Computed values

Q: What does PBEsol give for Mg2CdZnSe4 in P3m1?
A: The computed energy band gap is 1.26 eV.

Task: estimate the HSE06 result for Ga2AlAg3O6 in #12 (uniaxial strain ε = +2% along [001]).
Answer: computed energy band gap 2.29 eV

Q: What does PBEsol+DMFT give for SnZnCo2 in #225?
A: The computed energy band gap is 0.00 eV.

Task: estimate the HSE06 result for ordered CaSe0.5Te0.5 in #123.
Answer: computed energy band gap 2.60 eV

Q: What does LDA give for PtSnS3Se in #8?
A: The computed energy band gap is 0.36 eV.

Q: What does HISS give for Pd3Sc2Mg in #123 (remark: doubtful: it relaxed to a cell whose proportions differ from the given one's by over 8%)?
A: The computed energy band gap is 0.00 eV.

Task: estimate the HSEsol result for omega-phase Ti (uniaxial strain ε = +0.75% along [0001]).
Answer: computed energy band gap 0.00 eV
When unstrained Ti (hexagonal) is measured, the band gap is 0 eV (a metal, no gap).

Q: What does PBEsol give for BaCa2As2 in P-3m1 (on the lattice of BaCa2P2)?
A: The computed energy band gap is 1.28 eV.

Q: What does evGW0@r2SCAN give for AgYOTe in #166?
A: The computed energy band gap is 0.93 eV.

Task: estimate the r2SCAN+D3(BJ) result for ordered GaTe0.5S0.5 in #12.
Answer: computed energy band gap 0.95 eV

Task: estimate the r2SCANh result for Ti3GeO8 in Pmmm (on the lattice of Sn3GeO8).
Answer: computed energy band gap 2.16 eV

Q: What does MS-B86bl give for BaSi2 in #191?
A: The computed energy band gap is 0.00 eV.
In the lab, BaSi2 (Pnma) shows a band gap of 1.24 eV (diffuse reflectance).

Q: What does HISS give for Ag2Hg2Sc2TeS5 in P1?
A: The computed energy band gap is 1.92 eV.

Q: What does PBEsol give for GeGa2O4 in #40?
A: The computed energy band gap is 3.30 eV.

Task: estimate the r2SCAN+D3(BJ) result for AlTe in #160.
Answer: computed energy band gap 1.16 eV

Q: What does r2SCAN+rVV10 give for PdPtSe4 in #14 (+1.5% (001) biaxial strain)?
A: The computed energy band gap is 0.19 eV.